When Cu2SiSe3 (Imm2) (on the lattice of Cu2SiS3) is calculated with HSE06, the calculated band gap is 0.64 eV. When TiNb3C2N2 (I4/mmm) is calculated with r²SCAN-L, the density of states within about 0.2 eV of the Fermi level is 0.418 states/eV per atom. We ran PBEsol on FrAgCu2Te2 (C2/m, no. 12) and found that its volume is 35.3 Å³/atom. We ran PET-OMAD-S (machine-learned potential) on ordered Mg0.5Zn0.5S0.75Se0.25 (R3m, no. 160) and found that its energy of formation is -1.07 eV/atom. We ran MACE-MPA-0 (machine-learned potential) on YZn2Ge2 (P-3m1, no. 164) and found that its elastic constant C44 is 10.50 GPa, its Poisson's ratio (Hill average) is 0.355, its longitudinal speed of sound in a polycrystal is 4.171 km/s, its transverse speed of sound in a polycrystal is 1.976 km/s and its elastic Debye temperature is 240.2 K. Experimentally, Mg2Si (Fm-3m) has a volume of 21.22 Å³/atom (diffraction). We ran PET-OMat-S (machine-learned potential) on Mg2Si (Fm-3m, no. 225) and found that its volume is 21.5 Å³/atom. When RhInO4 (P2_1/c, no. 14) is calculated with HSE06 (remark: doubtful), the calculated band gap is 0.46 eV. We ran PBEsol on LiGaSi (P6_3/mmc, no. 194) and found that its elastic constant C44 is 16.54 GPa, its Poisson's ratio (Hill average) is 0.209, its longitudinal speed of sound in a polycrystal is 5.323 km/s, its transverse speed of sound in a polycrystal is 3.229 km/s and its elastic Debye temperature is 406.0 K. We ran HISS on NiAgTe (P4/nmm, no. 129) and found that its volume is 18.3 Å³/atom. We ran WC on Ta3Nb2CN4 (P-6m2, no. 187) and found that its density of states within about 0.2 eV of the Fermi level is 0.302 states/eV per atom. When AgCu2AlS4 (I-42m) is calculated with PBEsol, the density of states within about 0.2 eV of the Fermi level is 0.716 states/eV per atom, the shear modulus (Hill average) is 15.50 GPa, the Young's modulus (Hill average) is 43.86 GPa, the elastic constant C11 is 95.30 GPa, the elastic constant C12 is 85.75 GPa and the elastic constant C13 is 77.77 GPa. When HP-Bi2O3 ((0001)-plane biaxial strain: -1.6%) is calculated with r2SCAN, the energy relative to the unstrained cell is 3.206 meV/atom and the mean in-plane stress, positive in tension is -2.100 GPa. When ordered SrSe0.25Te0.75 (Cmmm, no. 65) is calculated with WC, the hole mass (harmonic mean over directions) is 0.334 m_e. We ran r2SCAN on PtB (I4/mmm, no. 139) and found that its density of states within about 0.4 eV of the Fermi level is 0.107 states/eV per atom. We ran r2SCAN on LaAg4Al2 (I4/mmm, no. 139) and found that its volume is 19.3 Å³/atom. When ordered NaLiS0.5Se0.5 (P4mm, no. 99) is calculated with r2SCAN, the volume is 18.6 Å³/atom.